First-principles data

crystal	symmetry	functional	average volume per atom [Å³ per atom]	expt.
ThIn	P4/mmm	r2SCAN	29.1	ThIn (Pbcm): volume 29.22 Å³/atom (diffraction)
Li₅Lu₅Mg₂O₁₂	Pmma	r2SCANh	11.4	-
defect chalcopyrite Ga₂Se₄Zn	I4̄	r2SCAN+D3	23.7	-
FeO₇V₂	C2/c	r2SCAN+U	15.5	-
scheelite-type AgO₄Re	-	r2SCANh	13.9	volume 14.18 Å³/atom (297 K, diffraction)
Cl₆CrMnNa	R3	PBE	25.1	-
Co₂Fe₂Li₃O₈	C2/m	PBE+U	9.2	-
CoMn₃Sb₂Te₂	P2/m	r2SCAN+rVV10	21.1	-
Hf₅Te₄	I4/m	r2SCAN	24.2	-
Gd2Au2Sn	P4/mbm	r2SCAN	24.0	-
Bi2MnFeO6	P1	r2SCAN+U	12.6	-
B₃IrRh₆	Cmc2₁	r2SCAN	11.7	-